FeRuSi (space group P3m1, #156) was studied in r2SCAN+rVV10, where its total magnetic moment per atom equals 0.00 μ_B/atom. Within DFT (r2SCAN), tricalcium uranate (space group R-3, #148) is found to have a heat of formation of -3.42 eV atom⁻¹. Experiment gives Ca3UO6 (phase not stated) a formation enthalpy of -3305.4 kJ/mol (298.15 K, solution calorimetry). Within r2SCAN+rVV10, GeHg2O4 (space group Fddd, #70) is found to have a K0 of 80 GPa. NiSSe (space group P2_13, #198) was studied in DFT (r2SCAN), where its atomic volume equals 16.8 Å^3/atom. Within r2SCAN+U, CuF6Fe (space group P4_2/n, #86) is found to have a maximum magnetic moment on an individual atom of 3.99 μB, a magnetisation μ0M of 0.35 T and an energy gain of the FM state over the most stable alternative spin configuration of 75 meV per magnetic atom. Within hybrid DFT (HSE06), Bi2O4Pb2Te (space group I4/mmm, #139) is found to have a calculated E_gap of 0.63 eV. Hg2Mn2Ni (space group I4/mmm, #139) was studied in DFT (r2SCAN), where its K0 equals 87 GPa. InTi2V (space group P4_2/mmc, #131) was studied in DFT (PBE), where its atomic volume equals 17.4 Å^3/atom. Within DFT (r2SCAN), EuLi5PbSn (space group P4/mmm, #123) is found to have a total magnetic moment per atom of 0.00 μ_B/atom. Within DFT (r2SCAN), cubic yttrium oxyfluoride (space group F-43m, #216) is found to have a K0 of 156 GPa. Within DFT (r2SCAN), CuLaMnSi2 (space group I-4m2, #119) is found to have an atomic volume of 17.9 Å^3/atom. Within DFT (r2SCAN), CoLi2S2 (space group F-43m, #216) is found to have a crystallographic density Dx of 2.70 g/cm3 and a cohesive energy (E_coh) of 3.82 eV atom⁻¹. Within r2SCAN+U, chromium tetrafluoride (space group Imm2, #44) is found to have an atomic volume of 15.9 Å^3/atom. As measured, CrF4 (C2/c) has a volume of 12.42 Å³/atom (diffraction). lead iron tantalate (space group P4/mmm, #123) was studied in r2SCAN+U, where its maximum magnetic moment on an individual atom equals 3.86 μB, its magnetisation μ0M equals 0.00 T and its energy gain of the FM state over the most stable alternative spin configuration equals -267.6 meV per magnetic atom. As measured, Pb2FeTaO6 (alloy, R3m) has an ordered moment of 3.08 μB (for Fe, 10 K, neutron powder diffraction). LiMnNaS2 (space group P3m1, #156) was studied in DFT (r2SCAN), where its maximum magnetic moment on an individual atom equals 4.12 μB, its magnetisation μ0M equals 0.00 T and its energy gain of the FM state over the most stable alternative spin configuration equals -97 meV per magnetic atom. AlMnY (space group P4/nmm, #129) was studied in DFT (r2SCAN), where its crystallographic density Dx equals 4.35 g/cm3, its energy above the lowest-energy combination of other phases equals 58 meV per atom, its cohesive energy (E_coh) equals 3.97 eV atom⁻¹ and its electronic density of states at the Fermi level N(EF) equals 0.49 per eV per atom. BeCrF4 (space group C2/c, #15) was studied in r2SCAN+U+rVV10, where its crystallographic density Dx equals 3.01 g/cm3 and its energy above the lowest-energy combination of other phases equals 57 meV per atom. EuNOY (space group P4/mmm, #123) was studied in DFT (r2SCAN), where its heat of formation equals -2.48 eV atom⁻¹. Br4RaSeSr2 (space group I4/mcm, #140) was studied in hybrid DFT (HSE06), where its calculated direct band gap equals 3.85 eV. Within DFT (r2SCAN), CoNTh (space group P4/nmm, #129) is found to have a heat of formation of -0.97 eV atom⁻¹. Within HSEsol, AlAuSe2 (space group P4_2/m, #84) is found to have a calculated direct band gap of 3.97 eV, a calculated band gap with SOC of 3.43 eV, a crystallographic density Dx of 5.57 g/cm3 and an energy above the lowest-energy combination of other phases of 32 meV per atom. Na2CdSe2 (space group Pbcn) was studied in hybrid DFT (HSE06), where its calculated E_gap equals 2.35 eV. Within PBEsol, harmonic, tetragonal TlInTe2 (space group I4/mcm) (element: Tl) is found to have a one-dimensional root mean square displacement of thallium atoms at 298 K (PBEsol) of 0.196 Å. Within DFT (r2SCAN), monoclinic chromium(II) sulfide is found to have a crystallographic density Dx of 4.18 g/cm3, an energy above the lowest-energy combination of other phases of 18 meV per atom and a cohesive energy (E_coh) of 4.10 eV atom⁻¹. When CrS (C2/c) is measured, the density is 4.09 g/cm³ (monoclinic, theoretical density). When CrS (phase not stated) is measured, the cohesive energy is 824 kJ/mol (heats of formation).